Computed values

Formula  Space group  Case  Theory  Remark  Result  measured
MnP-type PtGe  -  As-on-Ge substitution (AsGe), 1 in 16  DFT (PBEsol)  -  cell length a 5.753 angstrom; b-axis length 3.714 angstrom; unit-cell parameter c 6.082 angstrom; average distance from the dopant site to its 6 nearest neighbors 2.607 angstrom; per-atom volume change ΔV/V$_{0}$ 0.368 %  -
ordered Ge$_{0.75}$Si$_{0.25}$O$_{2}$  P2/m  Al-on-Ge substitution (AlGe) (site 2 of 2), 8.33% Al  DFT (PBE)  -  cell length a 4.417 angstrom; b-axis length 2.851 angstrom; unit-cell parameter c 8.861 angstrom; average distance from the dopant site to its 6 nearest neighbors 1.906 angstrom; per-atom volume change ΔV/V$_{0}$ -0.221 %  -
TiSnSe$_{2}$Te$_{2}$  Pm  -  r2SCAN+D3(BJ)  -  cell length a 6.403 angstrom; b-axis length 3.752 angstrom; unit-cell parameter c 6.880 angstrom  -
fluorite-type NiSi$_{2}$  -  -  DFT (PBE)  -  cell length a 5.445 angstrom  a = 5.39 Å (fluorite)
VCoSi  F$\bar{4}$3m  Fe-on-Co substitution ($\mathrm{Fe_{Co}}$), 1 in 16  DFT (PBE)  -  cell length a 5.421 angstrom; average distance from the dopant site to its 8 nearest neighbors 2.338 angstrom; per-atom volume change ΔV/V$_{0}$ 0.107 %  -
CoCu  C2/m  -  DFT (PBE)  -  cell length a 12.97 angstrom; b-axis length 2.486 angstrom; unit-cell parameter c 4.477 angstrom; mass density 8.878 g/cc; average nearest-neighbor distance 2.452 angstrom; lattice angle β of the conventional cell 107.8 degrees  -
In$_{5}$GaN$_{6}$  Pmm2  S-on-N substitution (SN) (site 2 of 4), 1 in 12  DFT (PBE)  -  cell length a 3.559 angstrom; b-axis length 10.78 angstrom; unit-cell parameter c 5.024 angstrom; average distance from the dopant site to its 4 nearest neighbors 2.514 angstrom; per-atom volume change ΔV/V$_{0}$ 4.985 %  -
CuAl3  C2/m  Sn substituting for Al (next to 8 Al and 4 Cu), 1 in 27  DFT (PBEsol)  -  cell length a 9.138 angstrom; b-axis length 2.798 angstrom; unit-cell parameter c 4.798 angstrom; average distance from the dopant site to its 12 nearest neighbors 2.892 angstrom; per-atom volume change ΔV/V$_{0}$ 1.843 %  -
ZnN$_{2}$H$_{4}$Se  P2$_{1}$  In-on-Zn substitution (InZn), 1 in 4  DFT (PBEsol)  -  cell length a 3.961 angstrom; b-axis length 6.601 angstrom; unit-cell parameter c 7.221 angstrom; mean nearest-neighbor distance d$_{NN}$ of the dopant site 2.355 angstrom; per-atom volume change ΔV/V$_{0}$ 5.848 %  -
c-BN  -  C-on-N substitution (CN), 1 in 27  DFT (PBEsol)  -  cell length a 3.614 angstrom; average distance from the dopant site to its 4 nearest neighbors 1.575 angstrom; per-atom volume change ΔV/V$_{0}$ 0.545 %  -
InSb  I$\bar{4}$m2  Pb-on-In substitution (PbIn), under +1.5% of biaxial strain in the (001) plane, 12.5% Pb  DFT (PBEsol)  -  cell length a 4.662 angstrom; unit-cell parameter c 6.559 angstrom; average distance from the dopant site to its 4 nearest neighbors 2.950 angstrom; per-atom volume change ΔV/V$_{0}$ 1.837 %  -
CsSrBr$_{3}$  Pnma  -  DFT (PBEsol)  -  cell length a 8.407 angstrom; b-axis length 11.65 angstrom; unit-cell parameter c 8.083 angstrom; mass density 3.861 g/cc; average nearest-neighbor distance 3.119 angstrom; shortest interatomic distance 2.992 angstrom  -
ordered Ge$_{0.125}$Si$_{0.875}$  R3  -  DFT (r2SCAN)  -  cell length a 9.448 angstrom; unit-cell parameter c 5.778 angstrom  -
SnSSe  P2$_{1}$/m  P-on-Se substitution (PSe), 1 in 8  r2SCAN+D3(BJ)  -  cell length a 5.957 angstrom; b-axis length 3.761 angstrom; unit-cell parameter c 6.508 angstrom; average distance from the dopant site to its 3 nearest neighbors 2.592 angstrom; per-atom volume change ΔV/V$_{0}$ -1.679 %  -
ordered MoSe$_{0.75}$Te$_{1.25}$  Pm  W-on-Mo substitution (WMo) (site 3 of 4), 1 in 8  rVV10  -  cell length a 6.260 angstrom; b-axis length 3.469 angstrom; unit-cell parameter c 13.72 angstrom; average distance from the dopant site to its 8 nearest neighbors 2.802 angstrom; per-atom volume change ΔV/V$_{0}$ 0.266 %  -
C15 ScCo$_{2}$  -  -  DFT (PBE)  -  cell length a 6.890 angstrom  a = 6.89 Å (diffraction)
β-Sn$_{3}$N$_{4}$  -  Se-on-N substitution (SeN) (site 2 of 2), 1 in 16  DFT (PBEsol)  -  cell length a 9.013 angstrom; unit-cell parameter c 3.464 angstrom; average distance from the dopant site to its 3 nearest neighbors 2.596 angstrom; per-atom volume change ΔV/V$_{0}$ 5.037 %  -
PdNiGeSi  Pmn21  -  DFT (PBE)  -  cell length a 3.361 angstrom; b-axis length 5.708 angstrom; unit-cell parameter c 6.028 angstrom; mass density 7.632 g/cc; average nearest-neighbor distance 2.406 angstrom; shortest interatomic distance 2.357 angstrom  -
EuMnO$_{2}$  R$\bar{3}$m  -  DFT (PBE)  not the ground state  cell length a 3.422 angstrom; unit-cell parameter c 16.06 angstrom; mass density 7.309 g/cc; average nearest-neighbor distance 2.351 angstrom; shortest interatomic distance 2.313 angstrom  -
Nb$_{3}$Mo$_{3}$C$_{5}$N  P31m  Bi-on-Nb substitution (BiNb), 11.1% Bi  DFT (r2SCAN)  -  cell length a 5.236 angstrom; unit-cell parameter c 5.746 angstrom; average distance from the dopant site to its 6 nearest neighbors 2.475 angstrom; per-atom volume change ΔV/V$_{0}$ 1.957 %  -
CdCr$_{2}$Se$_{4}$ spinel  -  -  DFT (PBEsol)  -  cell length a 10.68 angstrom; mass density 5.800 g/cc; average nearest-neighbor distance 2.528 angstrom; average bond length from Cd to its 4 closest atoms 2.599 angstrom  a = 10.74 Å (cubic spinel, 300 K, X-ray diffraction), density 5.702 g/cm³ (spinel, X-ray density)
InBP$_{2}$  P3m1  -  DFT (r2SCAN)  -  cell length a 3.645 angstrom; unit-cell parameter c 6.316 angstrom  -
ordered Sn$_{0.25}$Ge$_{0.625}$Si$_{0.125}$  P3m1  In-on-Sn substitution (InSn) (next to 1 Ge and 3 Si), 25% In  DFT (r2SCAN)  -  cell length a 4.117 angstrom; unit-cell parameter c 13.80 angstrom; average distance from the dopant site to its 4 nearest neighbors 2.604 angstrom; per-atom volume change ΔV/V$_{0}$ -0.366 %  -
In$_{3}$GaN$_{3}$As  Amm2  -  DFT (PBEsol)  -  cell length a 3.644 angstrom; b-axis length 7.246 angstrom; unit-cell parameter c 10.37 angstrom; mass density 6.442 g/cc; average nearest-neighbor distance 2.123 angstrom; average bond length from In to its 3 closest atoms 2.207 angstrom  -